Computed values

GGA-PBE run on Sn2GePb2 (space group R3m) finished: density = 6.528 g/cm³, mean distance to the nearest neighbour = 2.818 Å, lattice constant a = 4.685 Å, lattice constant c = 58.15 Å, mean distance from the Pb site to its 4 nearest neighbours = 2.923 Å
HSE run on Cr2Se3 (space group R-3), +0.75% uniaxial strain along [0001] finished: largest spin moment on one atom = 3.057 μB [observed: unstrained Cr2Se3 (R-3): ordered moment = 2.6 μB (for Cr, 6.5 K, quoted from the magnetic structure study of Adachi et al.)]
r²SCAN run on MgCdZn2O4 (space group C2), C2 order finished: density = 5.118 g/cm³, mean distance to the nearest neighbour = 1.980 Å, lattice constant a = 10.27 Å, lattice constant b = 8.241 Å, lattice constant c = 8.518 Å, β of the conventional cell = 116.5 °
GGA-PBE run on TiTa2N3 (space group P-6), on the lattice of Ta2VN3 finished: calculated band gap = 0.00 eV
r²SCAN run on LuAl3O6 (space group R3) finished: elastic constant C13 = 103.3 GPa, elastic constant C33 = 333.9 GPa, elastic constant C44 = 108.3 GPa, Poisson's ratio (Hill average) = 0.270, longitudinal speed of sound in a polycrystal = 7.675 km/s, transverse speed of sound in a polycrystal = 4.306 km/s
LDA run on Cd3PbTe4 (space group R3m) finished: hole mass (harmonic mean over directions) = 0.516 m_e
LDA run on TaN (space group P6_3/mmc), -0.5% biaxial strain in the (11-20) plane finished: calculated band gap = 0.00 eV [observed: unstrained TaN (ε, hexagonal B35): band gap = 0 eV (a metal, no gap)]
GGA-PBEsol run on Ag5FCl4 (space group I4/mmm), +2% biaxial strain in the (100) plane finished: lattice constant c = 5.304 Å, density = 5.634 g/cm³, mean distance to the nearest neighbour = 2.498 Å, shortest distance from F to its first shell of neighbours = 2.389 Å, longest distance from F to its first shell of neighbours = 2.652 Å, strain normal to the (100) plane = -2.966 %
GGA-PBEsol run on ZnMgO2 (space group P3m1), at 10 GPa finished: calculated band gap = 1.86 eV [observed: ZnMgO2 (alloy, P63mc): band gap = 4.5 eV (film)]
GGA-PBEsol run on CuTa (space group R-3m) finished: density of states within about 0.2 eV of the Fermi level = 0.771 states/eV per atom, mean Fermi velocity = 5.281 10⁵ m/s
GGA-PBEsol run on ScGeInTe4 (space group I-4m2) finished: formation energy = -0.42 eV/atom
GGA-PBEsol run on M'-TaLuO4, +3% biaxial strain in the (001) plane finished: volume = 12.3 Å³/atom [observed: unstrained TaLuO4 (P2/c): volume = 11.92 Å³/atom (diffraction)]